First-principles data

crystal & space group & case & expt. & functional & remark & result \\
\hline
HgCu₂GeSe₃Te & Cm & +3.6% uniaxial strain along [010], other dimensions held & - & vdW-DF-cx & - & D(E) averaged from about 0.2 eV below to about 0.2 eV above E_F 0.090 states/eV per atom \\
Bi₃Sc₄Te & Cmmm & - & - & DFT (PBEsol) & - & D(E) averaged from about 0.2 eV below to about 0.2 eV above E_F 0.361 states/eV per atom \\
half-Heusler HfNiSn & F-43m & - & band gap = 0.22 eV (half-Heusler, approximate, undoped) & hybrid DFT (HSE06) & - & calculated E_gap 0.49 eV \\
IrSi & P2₁/c & -1.2% biaxial strain in the (001) plane & - & hybrid DFT (HSE06) & - & energy difference ΔE with respect to the unstrained lattice 5.117 meV atom⁻¹; mean in-plane stress (negative in compression) -5.085 GPa \\
MgSn₂O₃ & Pmn2₁ & +1% biaxial strain in the (001) plane & - & BLYP & - & calculated direct gap E_g,dir 1.702 eV \\
Ti₂WSi₂C₅ & R3m & - & - & SCAN & doubtful: it includes the strain energy of another functional's geometry & ΔE_f -0.02 eV atom⁻¹ \\
RhGe₂ & Fm3̄m & - & - & vdW-DF3-opt2 & - & D(E) averaged from about 0.2 eV below to about 0.2 eV above E_F 0.424 states/eV per atom; avg. Fermi velocity v_F 7.404 10⁵ m/s; arithmetic mean of the Voigt and Reuss shear moduli 15.05 GPa; E_Hill 43.50 GPa; C11 149.9 GPa; C12 122.3 GPa \\
VCa₂O₄ & Pbam & spins alternating (010) planes & - & LDA+U & - & max. atomic spin moment m_s 0.880 μ_B \\
Nb₅Se₄ & I4/m & -0.75% uniaxial strain along [100] & unstrained Nb5Se4 (I4/m): c = 3.452 Å (298 K, powder X-ray diffraction) & DFT (r2SCAN) & - & lattice parameter c 3.452 Å; volumetric mass density 7.612 g cm⁻³; average distance from each atom to its closest neighbor 2.637 Å; shortest Nb–X distance (X in the first shell) 2.603 Å; distance from niobium to the furthest atom in its first coordination sphere 2.884 Å; average lateral strain 0.298 % \\
La2Ag3Pd & Pmm2 & - & - & hybrid DFT (HSE06) & - & ΔE_f -0.46 eV atom⁻¹ \\
C₅H₆N₂O₅ & P1̄ & - & - & r²SCAN+D3(BJ) & doubtful: the cell isn't fully relaxed & calculated E_gap 2.78 eV \\
Al₃Ni₃PtCo & Amm2 & +1.5% biaxial strain in the (010) plane & - & AM05 & - & calculated E_gap 0.00 eV \\
Ti₃Sr₂BaO₉ & P3̄m1 & +2.4% biaxial strain in the (0001) plane & - & DFT (r2SCAN) & - & calculated direct gap E_g,dir 2.257 eV \\
ZrSc₂Sr₃O₉ & P3̄m1 & - & - & DFT (PBEsol) & - & ΔE_f -3.00 eV atom⁻¹ \\
Sn₃Pb₃Cd₂S₈ & Pmm2 & +1.5% uniaxial strain along [100], other dimensions held & - & optB88-vdW & - & calculated E_gap 0.00 eV \\
Ag₃PSe₄ & Pmn2₁ & -1.5% biaxial strain in the (001) plane & - & DFT (PBEsol) & - & electron effective mass 0.14 m₀ \\
Y4Ge2SeS & R3m & - & - & vdW-DF-C09 & - & calculated E_gap 0.00 eV \\
LuY₂Mg₃N₃O₃ & C2/m & on the lattice of Mg3LuSc2N3O3 & - & hybrid DFT (HSE06) & - & calculated direct gap E_g,dir 1.734 eV; directional harmonic mean hole mass ⟨1/m_h*⟩⁻¹ 0.312 m₀ \\
SnMnTl₄F₁₂ & R3̄m & -0.5% biaxial strain in the (0001) plane & - & MACE-MPA-0 (machine-learned potential) & - & cell volume per atom 19.7 Å^3/atom \\
CmO2 & Fm-3m & - & - & PBEsol+U & - & net magnetization 2.00 Bohr magnetons per atom \\
Cr₂VScO₆ & R3 & - & - & DFT-LDA & not the ground state & net magnetization 0.79 Bohr magnetons per atom \\
RaRbF₆ & P3 & - & - & DFT (r2SCAN) & - & cell volume per atom 17.6 Å^3/atom \\
AlScLa₂O₆ & R3̄ & - & - & DFT (r2SCAN) & - & ΔE_f -3.77 eV atom⁻¹ \\
Sn₄Pt & P3₁21 & - & - & DFT (PBEsol) & - & bulk modulus 76 GPa \\